Simulation summary

| Crystal | Space group | Theory | Average volume per atom [Å³/atom] | expt. |
|---|---|---|---|---|
| potassium arsenite | Pbcm | DFT-PBE | 19.6 | volume 18.03 Å³/atom (diffraction) |
| Ir2BeSi | P4/mmm | DFT-r2SCAN | 11.9 | - |